First-principles data

Task: estimate the PBEsol result for Mn3FeRu12 in Im-3m (remark: doubtful).
Answer: largest single-site spin moment (m_max) 1.978 μB

Q: What does r²SCAN give for β-manganese dioxide?
A: The largest single-site spin moment (m_max) is 2.396 μB.
When MnO2 (P42/mnm) is measured, the ordered moment is 2.34 μB (rutile, for Mn, neutron scattering).

Q: What does GAM give for orthorhombic CaFeOS in Cmc21?
A: The largest single-site spin moment (m_max) is 3.381 μB.

Q: What does HSE06 give for rhombohedral NaCrTe2 in R-3m (same cell size and shape as AgCrTe2)?
A: The largest single-site spin moment (m_max) is 3.358 μB.

Task: estimate the MN15 result for orthorhombic CaMg2MnSe4 in Fmmm.
Answer: largest single-site spin moment (m_max) 4.487 μB

Q: What does HSE06 give for tetragonal Fe4N3 in I4/mmm (↑↓↑↓ spin stacking of (110) planes) (remark: doubtful: the run may have ended in a false, metastable or unconverged electronic or spin state)?
A: The largest single-site spin moment (m_max) is 2.954 μB.

Task: estimate the r²SCAN result for monoclinic Sr2CoAl2O6 in C2/m.
Answer: largest single-site spin moment (m_max) 2.702 μB

Task: estimate the HSE12s result for Ba2FePbO6 in Fm-3m (at 12 GPa) (remark: not the ground state).
Answer: largest single-site spin moment (m_max) 3.837 μB

Q: What does rev-vdW-DF2 give for monoclinic MnRhCl6 in C2 (ferromagnetic alignment)?
A: The largest single-site spin moment (m_max) is 3.650 μB.

Task: estimate the r²SCAN-L result for trigonal NiRhF6 in P312.
Answer: largest single-site spin moment (m_max) 1.752 μB

Q: What does HSE06 give for rhombohedral Zn2V3MnO8 in R-3m?
A: The largest single-site spin moment (m_max) is 4.023 μB.

Task: estimate the HLE17 result for MgCdCoAs2O8 in P1.
Answer: largest single-site spin moment (m_max) 2.663 μB

Q: What does MS2 give for tetragonal Ca2VO4 in I-42d (ferromagnetic)?
A: The largest single-site spin moment (m_max) is 0.902 μB and the median of the optical transition energies is 7.569 eV.

Q: What does r²SCAN+rVV10 give for monoclinic C2H8CoN2O4Te2 in P21/c (P = 8 GPa)?
A: The largest single-site spin moment (m_max) is 2.542 μB.

Q: What does PBEsol give for GdSH in P4/nmm (at 6 GPa)?
A: The largest single-site spin moment (m_max) is 6.780 μB.

Q: What does HLE16 give for trigonal KMnVF6 in P312 (biaxial ε∥ = -2%, (0001) plane)?
A: The largest single-site spin moment (m_max) is 4.729 μB.